Computed values

monoclinic Cs2RbInI4 (cesium rubidium indium iodide) in P2/m, Te on the I site (next to 3 Cs, 1 In and 2 Rb), on 1 of 16 sublattice sites | DSH (remark: doubtful) | computed largest energy gap near the Fermi level: 2.564 eV
orthorhombic CdLi2SiO4 in Pmn21, Sb on the Si site, on 1 of 4 sublattice sites | hybrid DFT (HSE06) | computed largest energy gap near the Fermi level: 3.390 eV | computed E_LUMO − E_HOMO: 0.000 eV
cubic rubidium hexafluorotitanate, neutral O interstitial, cell size N_atoms = 36 | HSE12s | computed largest energy gap near the Fermi level: 5.822 eV | computed E_LUMO − E_HOMO: 5.822 eV
Sc3GaAl2N6 in P3m1, P substituting for N (site 6 of 6), 1 in 18 | BEEF-vdW | computed largest energy gap near the Fermi level: 2.602 eV | computed E_LUMO − E_HOMO: 2.602 eV
tetragonal ordered Li2S0.5Se0.5 in P4/mmm, N on the S site, on 1 of 4 sublattice sites | DFT-PBEsol | computed largest energy gap near the Fermi level: 2.272 eV | computed E_LUMO − E_HOMO: 0.000 eV
Ga3Al5P5As3 in Cm, Si substituting for Al (site 2 of 5), 10% Si | hybrid DFT (HSE06) | computed largest energy gap near the Fermi level: 1.744 eV | computed E_LUMO − E_HOMO: 0.000 eV
rhombohedral LiLa2FeO6 (lithium lanthanum iron oxide) in R-3, Re on the Fe site, on 1 of 4 sublattice sites | DD-r²SCANH (remark: not the ground state; doubtful) | computed largest energy gap near the Fermi level: 1.075 eV | computed E_LUMO − E_HOMO: 1.075 eV
HfTi2O6 in Cm, neutral Ti vacancy (site 1 of 2), 36-atom cell | DD-RSH-CAM (remark: doubtful) | computed largest energy gap near the Fermi level: 2.808 eV
trigonal TiBaAs2O8 in P-3 | DD-r²SCANH | computed largest energy gap near the Fermi level: 5.914 eV | computed E_LUMO − E_HOMO: 5.914 eV
cubic ordered RbMg0.5Cd0.5F3 in Fm-3m, neutral F vacancy, cell size N_atoms = 30 | hybrid DFT (HSE06) | computed largest energy gap near the Fermi level: 4.484 eV | computed E_LUMO − E_HOMO: 1.041 eV | total magnetic moment per cell: 1 Bohr magnetons | maximum site-projected spin moment: 0.179 Bohr magnetons
CdZnSSe in P3m1 | hybrid DFT (HSE06) | computed largest energy gap near the Fermi level: 1.718 eV | computed E_LUMO − E_HOMO: 1.718 eV; vs experiment: Cd0.5Zn0.5S0.5Se0.5 (wurtzite, P63mc): band gap 2.43 eV (film, 300 K, optical transmission)
rhombohedral CrRbC2O6 in R-3, Ge on the C site, on 1 of 8 sublattice sites | hybrid DFT (HSE06) | computed largest energy gap near the Fermi level: 4.204 eV | computed E_LUMO − E_HOMO: 4.204 eV | total magnetic moment per cell: 12 Bohr magnetons | maximum site-projected spin moment: 2.651 Bohr magnetons
rhombohedral Sr2FeAuO6 (strontium iron gold oxide) in R-3 | HISS (remark: not the ground state) | computed largest energy gap near the Fermi level: 1.986 eV | computed E_LUMO − E_HOMO: 1.986 eV | maximum site-projected spin moment: 4.163 Bohr magnetons
orthorhombic SnGe2Si4 in Imm2, neutral Ge-on-Sn antisite defect (next to 2 Ge and 2 Si), cell size N_atoms = 28 | hybrid DFT (HSE06) | computed largest energy gap near the Fermi level: 0.772 eV | computed E_LUMO − E_HOMO: 0.772 eV
monoclinic In3Ga3AlSb7 (indium gallium aluminum antimonide) in Cm | hybrid DFT (HSE06) | computed largest energy gap near the Fermi level: 0.266 eV | computed E_LUMO − E_HOMO: 0.266 eV
triclinic niobium trisulfide, Ag on the Nb site (site 2 of 2), on 1 of 8 sublattice sites | HSE12 | computed largest energy gap near the Fermi level: 0.891 eV | computed E_LUMO − E_HOMO: 0.891 eV; vs experiment: undoped NbS3 (P-1): band gap 1.0 eV (photoconduction edge)
monoclinic YWN3 (yttrium tungsten nitride) in P21/m, Sr on the Y site, on 1 of 8 sublattice sites | hybrid DFT (HSE06) (remark: doubtful: the k-mesh, or the interpolation on it, may be too coarse) | computed largest energy gap near the Fermi level: 2.655 eV
monoclinic B6P5Sb in Cm, Ge on the P site (site 4 of 5), on 1 of 10 sublattice sites | r²SCAN+rVV10 | computed largest energy gap near the Fermi level: 0.474 eV | computed E_LUMO − E_HOMO: 0.000 eV
cubic Hg3Te2Cl2 in I213, As on the Te site, on 1 of 8 sublattice sites | hybrid DFT (HSE06) (remark: doubtful) | computed largest energy gap near the Fermi level: 1.054 eV; vs experiment: undoped Hg3Te2Cl2 (I213): band gap 2.63 eV (295 K, absorption edge)
monoclinic HgCd5Se5Te in Cm | DFT (r2SCAN) | computed largest energy gap near the Fermi level: 0.508 eV | computed E_LUMO − E_HOMO: 0.508 eV
BaLa2S4 in Cmcm, neutral S vacancy (next to 3 La), 28-atom cell | DFT-PBEsol (remark: doubtful: the moment doesn't fit the electron count, so bands are partly filled on this k-mesh) | computed largest energy gap near the Fermi level: 1.519 eV | computed E_LUMO − E_HOMO: 0.000 eV
K5LiSb2 in R-3m, Mg substituting for Li, 1 in 4 | hybrid DFT (HSE06) | computed largest energy gap near the Fermi level: 0.691 eV | maximum site-projected spin moment: 0.026 Bohr magnetons
trigonal Zn5CdSeTe5 in P3m1 | hybrid DFT (HSE06) | computed largest energy gap near the Fermi level: 1.885 eV | computed E_LUMO − E_HOMO: 1.885 eV
InGa6As7 in I-4m2, Sb substituting for As (site 4 of 4), 1 in 35 | DFT (r2SCAN) | computed largest energy gap near the Fermi level: 0.659 eV | computed E_LUMO − E_HOMO: 0.659 eV